DFT results

HSE06 run on ordered MgZn0.5Cd0.5PtO4 (Imm2, #44), under uniaxial strain of +1% in the [010] direction, other dimensions fixed finished: computed smallest direct gap = 2.704 eV
B3PW91 run on ordered In0.5Al0.5N (R3m, #160), +3% (10-10) biaxial strain finished: computed smallest direct gap = 1.887 eV [observed: In0.5Al0.5N (alloy, wurtzite, P63mc): optical gap 2.56 eV (film, sputtered on sapphire, degenerate n-type 10^20-10^21 cm-3, Burstein-Moss shifted)]
r2SCAN run on SrGaPO (P3m1), on the lattice of BaGaPO finished: computed smallest direct gap = 1.891 eV
r2SCAN run on B1 cadmium sulfide finished: computed smallest direct gap = 2.328 eV [observed: CdS (hexagonal, P63mc): band gap 2.42 eV]
r2SCAN+rVV10 run on 3C-aluminum nitride, under uniaxial strain of -3% in the [110] direction, other dimensions fixed finished: computed smallest direct gap = 4.921 eV [observed: AlN (F-43m): smallest direct gap 5.93 eV (film, spectroscopic ellipsometry)]
mBEEF run on PbHfO4 (Pmmm, #47), constrained to the HfSnO4 lattice finished: computed smallest direct gap = 1.340 eV
revPBE0 run on AlSCl (P3m1) finished: computed smallest direct gap = 6.006 eV
HSE06 run on PtBaAs2O8 (C2/m, #12) finished: computed smallest direct gap = 3.522 eV
optPBE-vdW run on Te4Sb3AsSe2 (Cm, #8) finished: computed smallest direct gap = 0.260 eV
OFR2 run on SrP4 (P21/c) finished: computed smallest direct gap = 0.746 eV
RS-DDH run on Zn6SeSTe4 (I222) finished: computed smallest direct gap = 1.070 eV
HSE06 run on ordered Si0.5Sn0.5 (P-6m2, #187), external pressure of 2 GPa finished: computed smallest direct gap = 0.764 eV
HSE06 run on InKCl3 (R3, #146), +0.5% (0001) biaxial strain finished: computed smallest direct gap = 3.391 eV
r2SCAN run on WCdBa2O6 (I4/m, #87) finished: computed smallest direct gap = 3.713 eV
PBEsol0 run on Mg2BN2Cl (C2/c, #15) finished: computed smallest direct gap = 5.929 eV
SCAN+rVV10 run on N2SeS2O2 (C2/c, #15) finished: computed smallest direct gap = 1.710 eV